DFT results

tetragonal YRh$_5$SnP$_2$ (space group No. 123) by r2SCAN → average volume per atom 15.4 Å³/atom
BaSr3Au4 (space group Im-3m) by r2SCAN → average volume per atom 28.6 Å³/atom
orthorhombic Zr$_5$Ge$_4$ (space group No. 62) by r2SCAN → average volume per atom 19.4 Å³/atom
trigonal YAcPuO$_6$ (space group No. 163) by r²SCAN+U → average volume per atom 16.6 Å³/atom
monoclinic Mg$_5$InAl (space group No. 15) by r2SCAN → average volume per atom 22.2 Å³/atom
hexagonal PdAu$_6$In (space group No. 187) by r2SCAN → average volume per atom 17.6 Å³/atom
monoclinic C$_{10}$H$_{14}$AgNO$_6$S (space group No. 4) by r²SCAN+rVV10 → average volume per atom 9.3 Å³/atom
rhombohedral Cs$_2$K$_3$CuSb$_2$ (space group No. 166) by r²SCAN+rVV10 → average volume per atom 37.7 Å³/atom
monoclinic K$_2$Cr$_3$Cl$_2$F$_6$ (space group No. 14) by r²SCAN+U → average volume per atom 17.7 Å³/atom [experiment: volume 17.41 Å³/atom (293 K, diffraction)]
tetragonal LaNi$_2$Ga$_2$ (space group No. 129) by r2SCAN → average volume per atom 17.3 Å³/atom
NaZn13-type LaCo$_{13}$ by r2SCAN → average volume per atom 12.6 Å³/atom [experiment: volume 12.99 Å³/atom (diffraction)]
K2BaNpO5 (space group Immm) by r²SCAN+U → average volume per atom 18.2 Å³/atom
monoclinic Ba$_2$SbBr (space group No. 15) by r²SCAN+rVV10 → average volume per atom 41.6 Å³/atom
monoclinic Ti$_8$Sn$_2$Sb (space group No. 12) by r2SCAN → average volume per atom 18.3 Å³/atom
BaAgPuS3 (space group Cmcm) by r²SCAN+rVV10 → average volume per atom 24.7 Å³/atom
rhombohedral Cu$_2$ZnO$_4$ (space group No. 160) by r2SCAN → average volume per atom 10.1 Å³/atom
tetragonal Fe$_3$Rh$_{12}$Ga (space group No. 123) by r2SCAN → average volume per atom 13.5 Å³/atom
orthorhombic Mg$_2$PtZn (space group No. 59) by r2SCAN → average volume per atom 16.2 Å³/atom
rhombohedral Rb$_6$PuO$_6$ (space group No. 148) by r²SCAN+U → average volume per atom 21.5 Å³/atom
cubic MgHfPtCu (space group No. 216) by r2SCAN → average volume per atom 16.4 Å³/atom
monoclinic Ho$_2$ScIn$_3$Te$_6$ (space group No. 12) by r²SCAN+rVV10 → average volume per atom 31.9 Å³/atom
monoclinic C$_{10}$H$_{18}$Cl$_2$O$_2$ (space group No. 4) by r²SCAN+rVV10 → average volume per atom 8.6 Å³/atom
triclinic Cs$_2$CaPu$_3$O$_{12}$ (space group No. 2) by r²SCAN+U → average volume per atom 18.8 Å³/atom
tetragonal Sc$_3$Ru$_2$ (space group No. 139) by r2SCAN → average volume per atom 18.3 Å³/atom